First-principles data

Within r2SCAN, tetragonal RhPt$_{2}$Cu (P4/mmm) is found to have a volume per atom of 14.1 Å³/atom.
Within r2SCAN, TaNbN2 (P63mc) is found to have a shear modulus G of 234 GPa and a modulus of elasticity of 573 GPa.
Within r2SCAN, monoclinic AgAs$_{2}$O$_{6}$ (C2/m) is found to have a volume per atom of 11.0 Å³/atom.
tetragonal Ba$_{4}$Sr$_{4}$Ca$_{4}$H$_{5}$F$_{19}$ (P$\bar{4}$2m) was studied in HSE06, where its volume per atom equals 16.6 Å³/atom.
a (111)-oriented CrB-type nickel monoboride surface was studied in RPBE, where its E$_{ads}$(N) from RPBE equals -0.28 eV.
PbTiGeO6 (P21/c) was studied in r²SCAN+rVV10, where its ΔE$_{f}$ equals -2.08 eV per atom.
Within r2SCAN, monoclinic CsRbBa$_{3}$Mo$_{3}$Re$_{2}$O$_{20}$ (C2) is found to have a volume per atom of 18.2 Å³/atom.
Within r²SCAN+U, triclinic LaBi$_{8}$Fe$_{7}$(BO$_{3}$)$_{16}$ (P$\bar{1}$) is found to have a volume per atom of 11.1 Å³/atom.
a (001)-oriented orthorhombic CsNaF$_{2}$ surface (Pnma) was studied in r²SCAN+rVV10, where its ionization potential equals 6.49 eV.
Within r2SCAN, RuPt2 (P-3m1) is found to have a volume per atom of 14.7 Å³/atom.
Within r2SCAN, orthorhombic MnFeB$_{2}$ (Pmc2$_{1}$) is found to have a ΔE$_{f}$ of -0.37 eV per atom.
Within r2SCAN, orthorhombic CrTa$_{2}$O$_{8}$ (Pnma) is found to have a volume per atom of 15.8 Å³/atom.
Within r2SCAN, olivine-type Mg$_{2}$SnS$_{4}$ is found to have a ΔE$_{f}$ of -1.16 eV per atom.
Within HSE06, rhombohedral ScAl$_{3}$F$_{12}$ (R$\bar{3}$c) is found to have a calculated VBM–CBM gap of 9.45 eV.
Be3N2 (P63/mmc) was studied in HSE06, where its calculated VBM–CBM gap equals 4.64 eV. When Be3N2 (Ia-3) is measured, the band gap is 3.8 eV (film, ellipsometry).
cubic Ag$_{3}$TaSe$_{4}$ (P$\bar{4}$3m) was studied in HSE06, where its calculated VBM–CBM gap equals 2.50 eV.